a single Ru adatom on two layers of pseudomorphic Mo on W(110) | r2SCAN+rVV10 (remark: the added element's arrangement is assumed) | d$_{min}$(adatom–Mo) at the saddle point of the lowest-energy hopping path: 2.32 Å | adatom z coordinate at the saddle point of the easiest hop, with the clean surface's topmost atom at z = 0: 1.79 Å | q$_{Bader}$ at the saddle point of the easiest hop: -0.57 e | adatom spin moment magnitude (Hirshfeld) at the lowest-barrier hopping saddle point: 0.00 Bohr magnetons
gas-phase dissociation Ru(allyl)Cl(CO)3 → Ru(allyl)(CO)3 + Cl | r2SCAN-D4//ωB97X-D3(BJ) (remark: not checked against measurements) | BDE at 0 K: 3.43 eV
rearranged form of amorphous SiO2 with F, one impact of a neutral 15 eV Ar atom, incident along the normal, aimed at a point 0.1 Å from the middle of the widest gap between the top atoms, on a line that passes 1.84 Å from F 0.5 Å below the top and 1.56 Å from O 1.2 Å below the top, slab at 0 K, depths below the host's highest atom, negative above it | r2SCAN molecular dynamics (remark: one trajectory, not a mean; a learned potential made the glass) | depth coordinate of the projectile at time 1.3 fs: -2.18 Å | depth coordinate of the projectile at time 8.9 fs: -1.53 Å | depth coordinate of the projectile at time 16.6 fs: -0.89 Å | depth coordinate of the projectile at time 24.7 fs: -0.24 Å | depth coordinate of the projectile at time 33.7 fs: 0.38 Å | depth coordinate of the projectile at time 43.4 fs: 0.96 Å
the reaction Mo(PhEt)2* → Mo(cyclo[C(CHCH3)CHCHCHCHCH])(PhEt)* + H* on Mo(110) precovered with 4.6 NH per nm², 1.75 nm² cell, PhEt: ethylbenzene | r2SCAN+rVV10//rev-vdW-DF2 (remark: the same calculation in rev-vdW-DF2 missed its lab check on clean surfaces' barriers; any barrier to entering the layer is left out) | E$_{TS}$ relative to the gas-phase reactant: -1.19 eV
gas-phase reaction InCl(OiPr)2 → InCl(OiPr) + OiPr | ωB97M-V//PBE0-D3(BJ) (remark: not checked against measurements) | DH_298 (bond dissociation enthalpy): 296.4 kJ mol⁻¹ | Gibbs free energy of reaction at 298 K and 1 bar: 238 kJ mol⁻¹ | Gibbs free energy of reaction at 500 K and 1 bar: 196 kJ mol⁻¹ | Gibbs free energy of reaction at 700 K and 1 bar: 154 kJ mol⁻¹
the reaction Ir(Me-amd)* + H* → Ir* + HMe-amd* on Al/Ir-terminated IrAl(110), HMe-amd: N,N'-dimethylacetamidine, Me-amd: N,N'-dimethylacetamidinate | r2SCAN+rVV10//rev-vdW-DF2 (remark: this method puts whole depositions too far uphill) | reaction energy with each species adsorbed separately: 0.72 eV
NbAu$_2$ in P6/mmm, #191 | r²SCAN (remark: the lattice has imaginary phonons at 295 K in one or more functionals) | a-axis lattice constant: 4.6617 Å | c-axis lattice parameter: 2.7433 Å [measured: a = 4.63, c = 2.73 Å (diffraction)]
amorphous Ga2O3, O atom (neighbours Ga at 1.85 Å (which has 4 O), Ga at 1.92 Å (3 O), Ga at 1.92 Å (5 O); 3.23 Å from the defect) at an O vacancy (charge +1; the missing O was bonded to 2 Ga; nearest metals Ga at 1.7 Å, Ga at 1.9 Å, Ga at 3.0 Å, Ga at 3.5 Å and Ga at 3.6 Å) | LAK on r2SCAN geometries (remark: not checked against measurements; a learned potential made the glass; this form is never the stable one in HSE06) | A$_{iso}$(¹⁷O): -68.5 MHz | ¹⁷O HFC tensor principal value of least magnitude: -56.8 MHz | ¹⁷O HFC tensor principal value of intermediate magnitude: -56.9 MHz | ¹⁷O HFC tensor principal value of greatest magnitude: -91.8 MHz